- MgBeSiO4 (space group I-4): r2SCAN volume 10 A^3/atom
- KMnO2 (space group Pmmn): r2SCANh volume 13 A^3/atom
- TiTaMoB6 (space group P-6m2): r2SCAN shear modulus 211 GPa, Young's modulus E 513 GPa
- Ac3Cu3Sb4 (space group I-43d): HSE06 calculated band gap Eg 0.7 eV
- TiMo (space group Imma): r2SCAN net spin moment 0.0 μB per atom
- Lu2Co3Si (space group P63/mmc), no spin: r2SCAN enthalpy of formation -0.4 eV per atom
- Li3FeAl2O6 (space group C2/m): r2SCAN+U volume 8 A^3/atom
- double perovskite Ca2NiOsO6: r2SCAN+U density ρ 6.22 g/cm3, decomposition energy ΔEd (compound minus competing phases) -32 meV atom⁻¹, density of states at the Fermi energy 0.24 per eV per atom
- Hg2TeI2 (space group Cc): HSE06 calculated lowest direct bandgap 2.24 eV, density ρ 6.31 g/cm3, decomposition energy ΔEd (compound minus competing phases) 9 meV atom⁻¹
- Co3AsO8 (space group C2/m): r2SCAN+U density ρ 5.10 g/cm3, decomposition energy ΔEd (compound minus competing phases) 138 meV atom⁻¹
- CoRhP (space group Pnma): PBE enthalpy of formation -0.6 eV per atom
- AgSnF8 (space group C2): r2SCAN enthalpy of formation -1.7 eV per atom
- Na4MgSi2Se6 (space group C2): r2SCAN density ρ 3.50 g/cm3, decomposition energy ΔEd (compound minus competing phases) -15 meV atom⁻¹, atomization energy per atom 3.48 eV per atom; vs expt.: density = 3.506 g/cm³ (monoclinic, from X-ray cell)
- CuGa3As2Te2 (space group P-4m2): r2SCAN+rVV10 net spin moment 0.0 μB per atom
- Mn2GeSi2 (space group Pcca): r2SCAN volume 13 A^3/atom
- VMoO5 (space group Cc): r2SCAN density ρ 4.92 g/cm3, decomposition energy ΔEd (compound minus competing phases) 54 meV atom⁻¹, atomization energy per atom 5.77 eV per atom
- BiOI (space group Cmcm): r2SCAN+rVV10 volume 26 A^3/atom; vs expt.: BiOI (P4/nmm): volume = 24.34 Å³/atom (295 K, diffraction)
- WICl3 (space group Cmmm): HSEsol calculated band gap Eg 0.6 eV
- Hf2TiCo4NiB2 (space group P4/mbm): r2SCAN largest atomic magnetic moment 1.04 Bohr magnetons, saturation magnetisation μ_0M_s 0.32 T, abs((N_↑ − N_↓)/(N_↑ + N_↓)) at EF 76 %, energy of the lowest non-ferromagnetic order relative to the ferromagnetic state 18 meV per magnetic atom
- MgSn2F6 (space group C2/c): HSE06 calculated band gap Eg 5.0 eV
- K2NaInP2 (space group Ibam): r2SCAN calculated band gap Eg 1.6 eV
- NpTe2 (space group P4/nmm): r2SCAN+rVV10 volume 30 A^3/atom
- IrGe (space group P2_13): r2SCAN enthalpy of formation -0.2 eV per atom; vs expt.: IrGe (Pnma): formation enthalpy = -66.21 kJ/mol (direct synthesis calorimetry)
- BiOF (space group P4_2/m): HSE06 net spin moment 0.0 μB per atom
- Li14N5 (space group R-3m): r2SCAN (remark: the magnetic order is undecided) net spin moment 0.0 μB per atom
- Pb2TiO6 (space group P4_2/mnm): r2SCAN density ρ 8.07 g/cm3, decomposition energy ΔEd (compound minus competing phases) 45 meV atom⁻¹, atomization energy per atom 4.75 eV per atom
- LaPdSn (space group Imm2): r2SCAN volume 25 A^3/atom
- EuMg (space group Cmcm): PBE calculated band gap Eg 0.0 eV
- Ce2ThBr10 (space group I4/mmm): r2SCAN+U volume 34 A^3/atom
- La2YMn3P3O3 (space group P4/nmm): r2SCAN net spin moment 0.0 μB per atom
- Cr2O3F (space group Cmcm): r2SCAN+U volume 10 A^3/atom
- Li2(N3)Cl (space group C222): PBE density ρ 1.23 g/cm3, atomization energy per atom 4.09 eV per atom